Computed values

C14H14N4O4 (space group P-1), under an applied pressure of 2 GPa by MS1 => theoretical energy gap 2.15 eV
Na2MgBr2Cl2 (space group I4/mmm) by r2SCAN => theoretical energy gap 4.61 eV
YScAu2Cd2 (space group P4/mmm) by PBEsol => theoretical energy gap 0.00 eV
ordered Ga0.8Al0.2As0.4Sb0.6 (space group Imm2), -1% isotropic strain within the (100) plane by HSE06 => theoretical energy gap 0.95 eV
BaSrNH (space group P63mc) by PBEsol => theoretical energy gap 1.68 eV
Hf2SnS3Se3 (space group P3m1) by HSE12s => theoretical energy gap 0.93 eV
Co2PtCu (space group Pmmm) by SOGGA => theoretical energy gap 0.00 eV
normal spinel magnesium aluminate, -1.5% biaxial (110) strain at constant perpendicular cell length by SCAN => theoretical energy gap 6.40 eV
SrRuO3 (SRO) (space group I4/mcm) by HSE06 => theoretical energy gap 0.00 eV; vs measured: SrRuO3 (Pnma): band gap = 0 eV (a metal, no gap)
PdZrF6 (space group R-3), under an applied pressure of 4.5 GPa by r2SCAN+rVV10 => theoretical energy gap 0.00 eV
Sr2CrO3H (space group Immm) by HSE12s (remark: not the ground state; doubtful) => theoretical energy gap 2.90 eV
RbLiZnTe2 (space group I-4m2), on the lattice of KLiZnTe2 by HSE06 => theoretical energy gap 2.60 eV
HfTe5 (hafnium pentatelluride) (space group Cmcm), ε_[001] = +1.5%, uniaxial by HSE06+D3(BJ) => theoretical energy gap 0.00 eV; vs measured: unstrained HfTe5 (Cmcm): band gap = 0.01 eV (single crystal, 4.2 K, magneto-infrared Landau level spectroscopy)
Nb2C (diniobium carbide) (space group P-3m1), +1% isotropic strain within the (11-20) plane by PBEsol => theoretical energy gap 0.00 eV; vs measured: unstrained NbC0.5 (alloy, orthorhombic): band gap = 0 eV (a metal, no gap)
Ni2AgCu6Sn3 (space group Imm2) by PBEsol => theoretical energy gap 0.00 eV
Ti2Sn (space group P63/mmc), +2.4% biaxial (10-10) strain at constant perpendicular cell length by PBEsol => theoretical energy gap 0.00 eV
WPdNi2Ge2 (space group P4mm), +1.12% shear strain between [110] and [001] by PBEsol => theoretical energy gap 0.00 eV
cubic perovskite PbSnO3 (space group Pm-3m) by evGW0@r2SCAN => theoretical energy gap 3.08 eV; vs measured: PbSnO3 (Fd-3m): band gap = 2.8 eV (powder, UV-vis diffuse reflectance)
MgTiO3 (space group R32), R32 order with 12% unlike pairs by SCAN+rVV10 => theoretical energy gap 1.17 eV; vs measured: MgTiO3 (geikielite, R-3): band gap = 3.7 eV
gamma-MoC (space group P-6m2), +1.5% biaxial strain in the (0001) plane by HSE06 => theoretical energy gap 0.00 eV; vs measured: unstrained MoC (NaCl type, Fm-3m): band gap = 0 eV (a metal, no gap)
Li2SrGeS3Se (space group Cm), fixed Li2BaGeS3Se cell by PBEsol => theoretical energy gap 1.79 eV
C12H20CoN2O12 (space group C2/m), at 1.5 GPa by optB88-vdW => theoretical energy gap 0.60 eV
HgTe (mercury telluride) (space group P42/mnm) by LDA => theoretical energy gap 0.00 eV; vs measured: HgTe (F-43m): band gap = 0.0 eV (300 K)
ZrSiGe2 (space group Pmm2) by HSE06 => theoretical energy gap 0.00 eV
Sc2Ag2Cu2MgIn (space group P-4m2), on the lattice of Sc2Ag2Cu2InGa by LDA => theoretical energy gap 0.00 eV
Pt5PdS12 (space group C2/m), ε_[100] = +1.6%, uniaxial by TASK => theoretical energy gap 0.98 eV
Hf2NbSe2Te4 (space group P3m1), +1.5% biaxial strain in the (0001) plane by HSE06+D3(BJ) => theoretical energy gap 0.00 eV
FeVP2O8F2 (space group P-1) by HSE06 => theoretical energy gap 2.38 eV
Cs2NpCl6 (space group Fm-3m) by LDA+U (remark: doubtful) => theoretical energy gap 0.00 eV
Ag2MnSeO6 (space group R3), spins parallel by HSE06 => theoretical energy gap 1.69 eV
Zr2TiS4Se2 (space group P3m1), +3% uniaxial strain along [11-20] by LDA+SOC => theoretical energy gap 0.00 eV
LaNaSeSO8 (space group P3m1) by PBEsol => theoretical energy gap 3.78 eV